Calculated properties

* Ca3Al2C5 (space group #2): the learned potential PET-MAD, at its own relaxed structure and not DFT's volume in a learned potential, at its own relaxed structure 14.00 Å³ per atom, formation energy in a learned potential, at its own relaxed structures -0.255 eV per atom, energy above rivals in a learned potential, at its own relaxed structures 52 meV per atom
* Ta6Si5 (space group P-1): the learned potential PET-MAD, at its own relaxed structure and not DFT's volume in a learned potential, at its own relaxed structure 15.97 Å³ per atom, formation energy in a learned potential, at its own relaxed structures -0.482 eV per atom, energy above rivals in a learned potential, at its own relaxed structures 127 meV per atom
* Ba2GeSe4 (space group #11): the learned potential PET-MAD, at its own relaxed structure and not DFT's volume in a learned potential, at its own relaxed structure 31.68 Å³ per atom, formation energy in a learned potential, at its own relaxed structures -1.610 eV per atom, energy above rivals in a learned potential, at its own relaxed structures -39 meV per atom; vs observed: volume = 30.72 Å³/atom (diffraction)
* Mo9Ge7 (space group #8): the learned potential PET-MAD, at its own relaxed structure and not DFT's volume in a learned potential, at its own relaxed structure 15.28 Å³ per atom, formation energy in a learned potential, at its own relaxed structures -0.009 eV per atom, energy above rivals in a learned potential, at its own relaxed structures 137 meV per atom
* Hf6Ge (space group #140): the learned potential PET-MAD, at its own relaxed structure and not DFT's volume in a learned potential, at its own relaxed structure 21.32 Å³ per atom, formation energy in a learned potential, at its own relaxed structures -0.215 eV per atom, energy above rivals in a learned potential, at its own relaxed structures 92 meV per atom
* BaZn (space group P63/mmc): the learned potential PET-MAD, at its own relaxed structure and not DFT's volume in a learned potential, at its own relaxed structure 34.47 Å³ per atom, formation energy in a learned potential, at its own relaxed structures -0.199 eV per atom, energy above rivals in a learned potential, at its own relaxed structures -10 meV per atom
* BaSr5As3 (space group Amm2): the learned potential PET-MAD, at its own relaxed structure and not DFT's volume in a learned potential, at its own relaxed structure 33.25 Å³ per atom, formation energy in a learned potential, at its own relaxed structures -1.000 eV per atom, energy above rivals in a learned potential, at its own relaxed structures 143 meV per atom
* TaRh3Ge3 (space group #62): the learned potential PET-MAD, at its own relaxed structure and not DFT's volume in a learned potential, at its own relaxed structure 15.81 Å³ per atom, formation energy in a learned potential, at its own relaxed structures -0.369 eV per atom, energy above rivals in a learned potential, at its own relaxed structures 207 meV per atom
* Ga (gallium) (space group #139): the learned potential PET-MAD, at its own relaxed structure and not DFT's volume in a learned potential, at its own relaxed structure 19.69 Å³ per atom, formation energy in a learned potential, at its own relaxed structures 0.047 eV per atom, energy above rivals in a learned potential, at its own relaxed structures 47 meV per atom; vs observed: Ga (Cmcm): volume = 18.63 Å³/atom (220 K, diffraction)
* MoNiIrSi2 (space group #57): the learned potential PET-OMATPES, at its own relaxed structure and not DFT's volume in a learned potential, at its own relaxed structure 13.21 Å³ per atom, formation energy in a learned potential, at its own relaxed structures -0.450 eV per atom, energy above rivals in a learned potential, at its own relaxed structures 132 meV per atom
* Sc2Rh (space group #140): the learned potential PET-MAD, at its own relaxed structure and not DFT's volume in a learned potential, at its own relaxed structure 19.79 Å³ per atom, formation energy in a learned potential, at its own relaxed structures -0.734 eV per atom, energy above rivals in a learned potential, at its own relaxed structures 16 meV per atom
* AlHfBO5 (space group #14): the learned potential PET-MAD, at its own relaxed structure and not DFT's volume in a learned potential, at its own relaxed structure 9.63 Å³ per atom, formation energy in a learned potential, at its own relaxed structures -3.183 eV per atom, energy above rivals in a learned potential, at its own relaxed structures 102 meV per atom